Calculated properties

Crystal, Space group, System, Theory, Result, measured
InGaN2, P-4m2, "+2% biaxial strain in the (110) plane, other dimensions held", r2SCAN, theoretical E_gap 0.44 eV, "In0.5Ga0.5N (alloy, wurtzite, P63mc): band gap = 1.75 eV (film, 295 K, optical absorption)"
W2PdB2, Immm, on the lattice of W2CoB2, PBEsol, resistivity ρ at 300 K 17.8 μΩ cm, -
NaInO2, P63/mmc, on the lattice of CuInO2, r2SCAN, average nearest-neighbor distance ⟨d_NN⟩ 1.985 Å; mean distance d_avg of the 2 nearest atoms from the Na site 1.933 Å, -
ordered Cd0.5Zn0.5S0.5Se0.5, R3m, -, PBEsol, average volume per atom 23.4 Å³/atom, -
Ga, Cmce, -, PBE, DOS within ~0.4 eV of E_F 0.248 states/eV per atom, -
In2BPAs2, I-4m2, -, HSE06, theoretical min. direct gap 0.692 eV, -
AlPb3, Pm-3m, -, EAM (force field), Debye temperature (elastic) 131.4 K, -
BeZnS2, P3m1, +3% uniaxial strain along [0001], r2SCAN, CBM effective mass 0.50 m0, -